Formula & Symmetry & Method & Volume [Å³/atom] & lab value \\
\hline
In4Te3 (tetraindium tritelluride) & Pnnm, #58 & HSE06 hybrid DFT & 33.2 & volume = 31.62 Å³/atom (diffraction) \\
Ba6Pd & Pnma, #62 & r2SCAN meta-GGA & 59.7 & - \\
tetragonal diplatinum silicide & - & GGA-PBEsol & 15.3 & volume = 15.49 Å³/atom (diffraction) \\
ordered Mg0.5Cd0.25Zn0.25Se & Pmn2_1, #31 & r2SCAN meta-GGA & 25.9 & - \\
LaCu2Sb2 & P4/nmm, #129 & r2SCAN+rVV10 & 21.6 & - \\
fluorite-type CoSi2 & Fm-3m & r2SCAN meta-GGA & 12.5 & volume = 12.87 Å³/atom (diffraction) \\
CsMgCl3 (cesium magnesium chloride) & P6_3/mmc, #194 & r2SCAN+rVV10 & 27.4 & - \\
rock-salt ZrN & Fm-3m & r2SCANh & 12.0 & volume = 11.99 Å³/atom (diffraction) \\